AM05 run on rhombohedral CuAl3 [#166] finished: calculated band gap E_g = 0.00 eV
HSE06@PBE run on magnesium aluminium oxide spinel finished: calculated band gap E_g = 7.07 eV
GW (G₀W₀@LDA) run on trigonal InAl2As3 [#156] finished: calculated band gap E_g = 1.18 eV
HSE06@PBE run on trigonal Al6P5As [#156], (0001)-plane biaxial strain: +2%, cell clamped out of plane finished: calculated band gap E_g = 2.12 eV
HSE06@PBE run on rhombohedral ordered Sn0.5Ge0.5O2 [#166] finished: calculated band gap E_g = 3.96 eV
LDA run on wurtzite-derived zinc silicon nitride, -3% uniaxial deformation along [001], cell otherwise fixed finished: calculated band gap E_g = 3.82 eV
RPBE run on A15 triniobium aluminide [#223], (001)-plane biaxial strain: -1% finished: calculated band gap E_g = 0.00 eV [experiment: unstrained Nb3Al (Pm-3n): band gap = 0 eV (a metal, no gap)]
LDA run on orthorhombic TaW3Mo2 [#38], applied [100]–[001] shear of +6.75% finished: calculated band gap E_g = 0.00 eV
HSE06@PBE run on tetragonal Zr2GeSiO8 [#82], +1.6% uniaxial deformation along [100] finished: calculated band gap E_g = 5.91 eV
HSE06 run on monoclinic rubidium hydroxide [#11] finished: calculated band gap E_g = 4.99 eV
PBEsol run on rhombohedral MnCdTe2 [#160], at a pressure of 0.5 GPa (remark: not the ground state; doubtful: the gap is so narrow that the bands may be crossed or inverted) finished: calculated band gap E_g = 0.12 eV [experiment: MnCdTe2 (alloy, F-43m) at ambient pressure: band gap = 2.1 eV (293 K, optical absorption edge)]
PBE0@PBE run on rhombohedral Li2AlBZrO6 [#160] finished: calculated band gap E_g = 5.46 eV
GLLB-SC run on trigonal Zn3S2Se [#156], (0001)-plane biaxial strain: +3% finished: calculated band gap E_g = 2.53 eV
HSE06 run on SnGeTe2 [C2/m], C2/m order finished: calculated band gap E_g = 0.42 eV
PBE0@PBE run on clinopyroxene calcium magnesium disilicate, (001)-plane biaxial strain: +2% finished: calculated band gap E_g = 7.59 eV
LDA run on tetragonal tungstia [#130] finished: calculated band gap E_g = 0.90 eV [experiment: WO3 (P21/c): band gap = 2.7 eV (n-type)]